Calculated properties

Rb2HfBr4I2 (C2/m) (-1.2% uniaxial strain along [010]) was studied in DFT (PBEsol), where its cell volume per atom equals 36 A^3/atom. Zr5TaSi4 (P4/m, tetragonal) was studied in DFT (r2SCAN), where its resistivity ρ at 300 K equals 24 uOhm cm. Within r2SCAN+SOC, Ti3MoSi2 (Fmm2, orthorhombic) (under uniaxial strain of +2% in the [010] direction, other dimensions fixed) is found to have a density of states N(E) averaged over approximately E_F ± 0.2 eV of 0.756 states/eV per atom, a strain energy of 6.199 meV/atom and a σ_uniaxial (tensile > 0) of 6.403 GPa. Within DFT (r2SCAN), Hf4NbWAl6 (C2/m, monoclinic) is found to have a cell volume per atom of 18 A^3/atom. BaLaAl2O6 (Fm-3m) was studied in DFT (r2SCAN), where its E_f equals -3.2 eV per atom. CsNa2LaI6 (R3, rhombohedral) was studied in WC, where its E_f equals -1.6 eV per atom. Within MS2, Ca4Ni (Pm-3m) is found to have a cell volume per atom of 35 A^3/atom. Within PET-OMat-S (machine-learned potential), TaPt (P4/nmm, tetragonal) (remark: without LO-TO splitting) is found to have a maximum zone-center phonon frequency (no LO-TO splitting) of 186 cm-1. HgAsP (R3m) was studied in MACE-MPA-0 (machine-learned potential) (remark: doubtful: it relaxed to a cell whose proportions differ from the given one's by over 8%), where its C44 equals 3.44 GPa and its Voigt-Reuss-Hill Poisson ratio ν_VRH equals 0.309. Within EV93, YAgS2 (C2, monoclinic) is found to have a calculated lowest direct bandgap of 2.548 eV. Within AM05, Heusler TiCu2Al is found to have a density of states N(E) averaged over approximately E_F ± 0.2 eV of 0.410 states/eV per atom and a Fermi-surface average of v_F of 5.137 10⁵ m/s. Ru7Rh2 (P-31m) was studied in DFT (PBEsol), where its density of states N(E) averaged over approximately E_F ± 0.2 eV equals 0.992 states/eV per atom, its Hill shear modulus equals 213.5 GPa, its Young's modulus (Voigt–Reuss–Hill average) equals 527.0 GPa, its C11 equals 659.4 GPa, its C12 equals 189.7 GPa and its C13 equals 148.9 GPa. BaGaH5 (F-43m, cubic) was studied in hybrid DFT (HSE06), where its calculated E_gap equals 3.6 eV. Within PET-OMAD-S (machine-learned potential), ScNbV4 (F-43m) is found to have a lowest zone-center optical phonon frequency (negative if imaginary) of 101.7 cm-1. HfTe2 (C2/m, monoclinic) was studied in HSE06+D3(BJ), where its calculated E_gap equals 0.0 eV. MgHgS2 (P3m1, trigonal) (uniaxial [1-100] strain of +2.25%) was studied in hybrid DFT (HSE06), where its lowest zone-center optical phonon frequency (negative if imaginary) equals 25.66 cm-1. Mg4AuCu3 (P4/mmm, tetragonal) was studied in DFT (r2SCAN), where its ρ equals 6.382 g/cm^3, its average nearest-neighbor distance ⟨d_NN⟩ equals 2.725 Å, its lattice parameter along the a axis equals 4.430 Å, its unit-cell edge length c equals 6.427 Å and its mean distance between the gold site and the 8 closest atoms equals 2.760 Å. AgAu5In (Cm) was studied in PET-OMAD-S (machine-learned potential), where its transverse sound velocity v_t of the polycrystalline aggregate equals 1.191 km s⁻¹ and its Debye characteristic temperature from elastic data equals 155.2 K. Within DFT (r2SCAN), AgSnGaF6 (P3, trigonal) (biaxially strained by -1.5% in the (0001) plane) is found to have a strain energy of 2.138 meV/atom and a direction-averaged in-plane stress σ_ip (positive for tension) of -1.689 GPa. Within PET-OMat-S (machine-learned potential), In2AlGaN2Sb2 (Pm) is found to have a Hill shear modulus of 11.97 GPa, a Young's modulus (Voigt–Reuss–Hill average) of 32.50 GPa, a Voigt-Reuss-Hill Poisson ratio ν_VRH of 0.358, a polycrystalline longitudinal sound velocity of 3.147 km s⁻¹, a transverse sound velocity v_t of the polycrystalline aggregate of 1.481 km s⁻¹ and a Debye characteristic temperature from elastic data of 175.1 K. Within DFT (PBEsol), Sr4PbSe5 (I4/m) is found to have a calculated E_gap of 2.1 eV. TiNbC (Cm) was studied in DFT (PBEsol), where its E_f equals -0.6 eV per atom. Within DFT (r2SCAN), Mg2CdZnO4 (P4mm, tetragonal) (biaxially strained by -3% in the (001) plane) is found to have a lattice parameter along the a axis of 3.013 Å, a unit-cell edge length c of 9.363 Å, a ρ of 5.675 g/cm^3, an average nearest-neighbor distance ⟨d_NN⟩ of 2.058 Å, a min. Mg–1NN distance of 1.996 Å and a d_max from Mg to its first coordination shell of 2.269 Å. Lu3GaC (Pm-3m) was studied in PBEsol+U, where its cell volume per atom equals 20 A^3/atom. Mo3Al (Cmcm) was studied in EAM (force field), where its lowest zone-center optical phonon frequency (negative if imaginary) equals 139.3 cm-1. Within bond-order (force field), ZnTe is found to have a cell volume per atom of 27 A^3/atom. When it is measured, the volume is 28.22 Å³/atom (diffraction). MgS (P63mc, hexagonal) was studied in DFT (r2SCAN), where its ρ equals 2.062 g/cm^3, its average nearest-neighbor distance ⟨d_NN⟩ equals 2.451 Å, its lattice parameter along the a axis equals 4.006 Å, its unit-cell edge length c equals 52.23 Å and its mean distance between the magnesium site and the 4 closest atoms equals 2.452 Å. In experiments on MgS (Fm-3m), the density is 2.66 g/cm³ (calculated from X-ray cell). α-quartz GeO2 (P3121, trigonal) (biaxially strained by +3% in the (0001) plane) was studied in hybrid DFT (HSE06), where its calculated E_gap equals 5.4 eV. In the lab, unstrained GeO2 (hexagonal, quartz type, P3121) shows a band gap of 6.6 eV. Within MS2, ScTe (P63/mmc, hexagonal) (at 1.5 gigapascals) is found to have a cell volume per atom of 24 A^3/atom. As measured, ScTe (P63/mmc) at ambient pressure has a volume of 24.71 Å³/atom (293 K, diffraction). Within r2SCAN+rVV10, HfZr4S3Se7 (P3m1, trigonal) is found to have a cell volume per atom of 25 A^3/atom. Within DFT-LDA, Ta3WSi2 (Fmm2) (remark: doubtful: it includes the strain energy of another functional's geometry) is found to have an E_f of -0.5 eV per atom. Within GLLB-SC, MgZnO2 (P-6m2) (+2.4% uniaxial strain along [1-100]) is found to have a calculated lowest direct bandgap of 3.715 eV. In experiments on MgZnO2 (alloy, P63mc), the band gap is 4.5 eV (film).